Calculated properties

We ran PET-OMAD-S (machine-learned potential) on ordered AgBr₀.₂₅Cl₀.₇₅ in #221 and found that its atomic volume is 20.9 Å³/atom.
We ran PBE on lanarkite (Pb₂SO₅) and found that its atomic volume is 16.6 Å³/atom. In experiments on it, the volume is 15.61 Å³/atom (diffraction).
When HfZrAl6 in Cmcm is calculated with PBE (remark: doubtful: it relaxed to a cell whose proportions differ from the given one's by over 8%), the atomic volume is 17.3 Å³/atom.
We ran PBE+D4 on ordered InTe₀.₅Se₀.₅ in #160 and found that its atomic volume is 32.1 Å³/atom.
We ran PBEsol on ScAlNb2O8 in C222 and found that its atomic volume is 12.2 Å³/atom.
We ran MACE-MPA-0 (machine-learned potential) on YSc₂In₂N₅ in #12 and found that its atomic volume is 12.7 Å³/atom.
When NbMoCr₂N₂ in #99 is calculated with PET-OMat-S (machine-learned potential), the atomic volume is 11.0 Å³/atom.
When PtTe2 in P-3m1 is calculated with rVV10, the atomic volume is 26.7 Å³/atom. In the lab, it shows a volume of 24.43 Å³/atom (diffraction).
When BaCaHfSnO6 in I-4 is calculated with r²SCAN+D3(BJ)-ATM, the atomic volume is 13.5 Å³/atom.
When CaSnF2I2 in P4mm is calculated with rev-vdW-DF2, the atomic volume is 24.8 Å³/atom.
We ran PET-OMat-S (machine-learned potential) on rock salt CdS and found that its atomic volume is 20.9 Å³/atom. In experiments on CdS (F-43m), the volume is 24.81 Å³/atom (diffraction).
We ran MACE-MPA-0 (machine-learned potential) on CoNiAl₂ in #123 and found that its atomic volume is 11.8 Å³/atom.
We ran LDA on Y₃CdAlS₇ in #173 and found that its atomic volume is 19.8 Å³/atom.
When CoPd₅I₂ in #139 is calculated with rVV10, the atomic volume is 20.8 Å³/atom.
We ran r2SCAN on fcc Pd and found that its atomic volume is 15.0 Å³/atom. When Pd (Fm-3m) is measured, the volume is 14.71 Å³/atom (diffraction).
We ran PBE on 3R-AgCrO₂ (remark: not the ground state) and found that its atomic volume is 12.3 Å³/atom. In the lab, it shows a volume of 11.90 Å³/atom (diffraction).